3C-SiC, uniaxial [110] strain of +2% by r²SCAN -> m<sub>h</sub>* (harmonic average over directions) 0.475 m_0, E<sub>strain</sub> 5.558 meV per atom, σ (uniaxial, tension positive) 9.215 GPa; vs measured: unstrained SiC (3C, F-43m): hole mass = 0.45 m_e
tetragonal TiMoGe<sub>2</sub> (P4mm) by GGA-PBEsol -> lattice parameter along the a axis 3.363 angstrom, lattice constant c 5.375 angstrom, density 7.895 g/cm³, average nearest-neighbor distance 2.659 angstrom
Ti<sub>2</sub>CGa MAX phase (P6<sub>3</sub>/mmc) by GGA-PBE -> DOS near E<sub>F</sub> (about ±0.2 eV) 0.345 states/eV per atom
trigonal TaNbC<sub>2</sub> (P-3m1) by GGA-PBE -> lowest ω<sub>opt</sub>(Γ) (< 0 if imaginary) 73.08 cm-1
tetragonal GaBP<sub>2</sub> (P-4m2), -1.5% biaxial strain parallel to (001), zero out-of-plane strain by B3PW91 -> theoretical band-gap energy 1.3 eV
tetragonal AlB<sub>3</sub>N<sub>4</sub> (P-4m2), (100) biaxial strain, ε = -1.5% by GGA-PBEsol -> cell volume per atom 7 Å3/atom
trigonal NbSiC<sub>2</sub> (P3m1) by r²SCAN -> lattice parameter along the a axis 3.224 angstrom, lattice constant c 10.94 angstrom, density 4.893 g/cm³, average nearest-neighbor distance 1.963 angstrom
delafossite CuRhO<sub>2</sub> (R-3m), (0001) biaxial strain, ε = +1.6% by optB86b-vdW -> theoretical band-gap energy 0.7 eV; vs measured: CuRhO2 (R-3m): optical gap = 1.9 eV (roughly, at an unstated temperature, by diffuse reflectance, on a powder)
half-Heusler ScAuSn (F-43m) by GGA-PBEsol -> E<sub>f</sub> -0.8 eV atom⁻¹
pyrite-type RuS2 (Pa-3) by HSE -> theoretical band-gap energy 1.6 eV; vs measured: band gap = 1.4 eV
rhombohedral Ta<sub>2</sub>NbN<sub>3</sub> (R32), (0001) biaxial strain, ε = +1.2% by r²SCAN -> lattice parameter along the a axis 5.162 angstrom, lattice constant c 8.619 angstrom, density 12.45 g/cm³, average nearest-neighbor distance 2.234 angstrom, shortest bond length from N to its first coordination sphere 2.232 angstrom, distance from N to its farthest first-shell neighbor 2.248 angstrom
rock-salt TiN (Fm-3m), +1% uniaxial strain along [111] by GGA-PBEsol -> resistivity–mean free path product in the basal plane 5.896 10⁻¹⁶ Ω m², (ρλ)_c 6.159 10⁻¹⁶ Ω m², E<sub>strain</sub> 1.213 meV per atom, σ (uniaxial, tension positive) 4.318 GPa
PtAl (Pnma) by GGA-PBEsol -> cell volume per atom 15 Å3/atom
Nb, at 4 GPa by PET-OMAD-S (machine-learned potential) -> longitudinal acoustic velocity (polycrystalline average) 4.627 km/s, v<sub>t</sub> (polycrystal) 1.635 km/s, elastic-constant Debye temperature T<sub>D</sub> 214.8 K; vs measured: Nb (Im-3m) at ambient pressure: longitudinal speed of sound = 5.1 km/s (298 K), transverse speed of sound = 2090 m/s, Debye temperature = 275 K (compiled low-temperature limit)
rock-salt LaSe (Fm-3m), (001) biaxial strain, ε = +1% by PET-OMat-S (machine-learned potential) -> E<sub>strain</sub> 3.115 meV per atom, avg. in-plane stress (+ = tension) 1.699 GPa
rhombohedral InGaN<sub>2</sub> (R3m) by DFT-LDA -> theoretical band-gap energy 0.3 eV; vs measured: In0.5Ga0.5N (alloy, wurtzite, P63mc): band gap = 1.75 eV (film, 295 K, optical absorption)